With PBE, we obtain for a Ca substitutional on Y in CaCu5-type YNi₅ (1 of 6 replaced) a substitutional energy of 1.28 eV.

With PET-OMat-S (machine-learned potential), we obtain for a 2D slab of Sn₃GeTeS₃Se₄ a formation enthalpy of -0.26 eV/atom.

With PBEsol, we obtain for the Bi₃Se₂S(11-20) surface in P-3m1, #164 (6.8 Å thick layer) a mean nearest-neighbor separation of 2.839 Å, a film thickness t from the outermost nuclear positions of 4.618 Å and a shortest interatomic distance of 2.775 Å.

Calculations on the w-BN(11-20) surface in P6₃mc, #186 (5.1 Å thick layer) with HSE06@PBE yield an EA of 1.96 eV. Measurements on BN (cubic, F-43m) find an electron affinity of -0.3 eV.

With revPBE, we obtain for the PbFCl-type YOCl(100) surface (9.8 Å thick layer) a computed minimum direct band gap of 4.620 eV.

With rev-vdW-DF2, we obtain for WCrSe₄ in P-6m2, #187 a computed largest gap near E_F of 0.319 eV and a computed occupied-unoccupied gap of 0.319 eV.

With PBEsol, we obtain for the IrPtSi₂(010) surface in P2₁/m, #11 (3.5 Å thick layer) a surface energy per unit area of 1.67 J m⁻².

Calculations on chalcopyrite ZnGeP₂ with PBEsol yield a ρ_calc of 4.212 g/cm³, a mean nearest-neighbor separation of 2.336 Å, an a of 5.426 Å, a unit-cell parameter c of 10.71 Å and an average distance between Ge and its 4 nearest neighbours of 2.333 Å. When ZnGeP2 (I-42d) is measured, the density is 4.17 g/cm³ (chalcopyrite) and a = 5.465, c = 10.771 Å (chalcopyrite, 298 K).

With PBEsol, we obtain for HgZnS2 in R3m a hole effective mass m_h* harmonically averaged over directions of 0.146 m_0.

With r²SCAN+D3(BJ), we obtain for the SnGeSiN₄(010) surface in P2₁/m, #11 (6.3 Å thick layer) a valence band maximum below the vacuum level of 6.12 eV.

With rSCAN, we obtain for the B1 LiF(001) surface (4.0 Å thick layer) (remark: doubtful: it includes the strain energy of another functional's geometry) a surface energy per unit area of 0.45 J m⁻². Experimentally, LiF (Fm-3m) has a surface energy of 0.34 J/m² (experimental).

With PBEsol, we obtain for the ScAuSi(11-20) surface in P-6m2, #187 (8.4 Å thick layer) a density of electronic states g(E) within roughly 0.2 eV on either side of the Fermi level of 0.572 states/eV per atom.

Calculations on a Nb substitutional on W in WMoS₂Se₂ in P-6m2, #187 (1 of 4 replaced) with PBEsol (remark: doubtful: it includes the strain energy of another functional's geometry) yield a substitutional energy of -0.85 eV.

With PET-OMat-S (machine-learned potential), we obtain for In₃GaP₄ in P-43m, #215 a transverse sound velocity v_t of the polycrystalline aggregate of 2.742 km/s and a θ_D from the mean sound velocity of 310.9 K.

Calculations on the GaBSb₂(11-20) surface in P3m1, #156 (7.9 Å thick layer) with PBE yield a computed band gap of 0.38 eV.

With PBE+D3(BJ), we obtain for the SnGe(11-20) surface in P6₃mc, #186 (6.5 Å layer with hydrogen surface passivation) a valence band maximum below the vacuum level of 4.96 eV.

With PET-OMat-S+D3(BJ) (machine-learned potential), we obtain for a neutral W vacancy in MoWS₄ in P-6m2, #187 (24-atom supercell, referenced to the pure elements) a defect formation enthalpy ΔH_f of 6.37 eV.

Calculations on a 2D slab of NbW₂S₆ in Cm, #8 (2-layer) with LDA yield a density of electronic states g(E) within roughly 0.2 eV on either side of the Fermi level of 0.366 states/eV per atom.

Calculations on ZnCdSi₂Bi₄ in I-4, #82 with r²SCAN+SOC (remark: doubtful: it includes the strain energy of another functional's geometry) yield a formation enthalpy of 0.23 eV/atom.

With PET-MAD-S 1.6+D3(BJ) (machine-learned potential), we obtain for Al2B3As5 in Cm a cell volume per atom of 16.8 Å3/atom.

Calculations on Hf4CN2 in I4/mmm with LDA yield a density of electronic states g(E) within roughly 0.2 eV on either side of the Fermi level of 0.462 states/eV per atom, an arithmetic mean of the Voigt and Reuss shear moduli of 129.6 GPa, a Hill-averaged Young's modulus of 329.6 GPa, an elastic constant C11 of 457.8 GPa, an elastic constant C12 of 164.7 GPa and an elastic constant C13 of 127.0 GPa.

Calculations on PbTiO₃ in R3m, #160 with HSE03 yield a computed band gap of 3.45 eV.

With optB88-vdW, we obtain for MnBi2Te4 in R-3m a maximum site-projected spin moment of 4.357 μ_B. Experimentally, it has an ordered moment of 4.04 μB (for Mn, 10 K, neutron powder diffraction).

With PBEsol, we obtain for the NbVCO(11-20) surface in R3m, #160 (7.6 Å thick layer) a density of electronic states g(E) within roughly 0.2 eV on either side of the Fermi level of 0.688 states/eV per atom.

Calculations on Al₂In₂P₃As in Amm2, #38 with MACE-MPA-0 (machine-learned potential) yield a cell volume per atom of 24.1 Å3/atom.

Calculations on Sb₂O₅ in Cmcm, #63 with PBEsol yield a cell volume per atom of 14.0 Å3/atom. In the lab, Sb2O5 (C2/c) shows a volume of 11.37 Å³/atom (diffraction).

With PBE, we obtain for the (11-20) face of moncheite (PtTe₂) (4.1 Å thick layer) a surface energy per unit area of 0.49 J m⁻².

Calculations on Be₃ZnSTeSe₂ in Cm, #8 with PBE yield a static relative permittivity of 9.0.

Calculations on MgCdSe₂ in Pmn2₁, #31 with PET-OMat-S (machine-learned potential) yield a formation enthalpy of -0.94 eV/atom.

Calculations on tetragonal SrTiO3 in I4/mcm with PBE+U yield a computed largest gap near E_F of 2.458 eV and a computed occupied-unoccupied gap of 2.458 eV. In the lab, SrTiO3 (I4/mcm) shows a band gap of 3.22 eV (perovskite, single crystal, 8 K, photoluminescence).

Calculations on a Sb substitutional on Se in Mg₆S₅Se in P3m1, #156 (1 of 4 replaced) with PBE (remark: doubtful: the moment doesn't fit the electron count, so bands are partly filled on this k-mesh) yield a total spin magnetic moment of the cell of 0.778 μ_B and a maximum site-projected spin moment of 0.438 μ_B.

Calculations on the wurtzite AlAs(10-10) surface in P6₃mc, #186 (6.9 Å thick layer) with LAK yield an EA of 3.56 eV. Measurements on AlAs (F-43m) find an electron affinity of 3.5 eV (approximate value).